Computed values

Formula  Symmetry  System  Method  Mean atomic volume [Å³/atom]  experimental value
L12 Ni3Sn  Pm-3m, #221  biaxially strained by +0.5% in the (001) plane  optB88-vdW  13.1  unstrained Ni3Sn (Pm-3m): volume 13.03 Å³/atom (diffraction)
EuAu  Cmcm, #63  biaxially strained by +0.8% in the (001) plane  DFT-PBEsol  25.8  -
Cu3IrIn8  Pm-3m, #221  under an applied pressure of 3 GPa  SevenNet-0 (machine-learned potential)  21.0  -
MnCuSn  Pnma, #62  -  DFT-PBEsol  15.4  -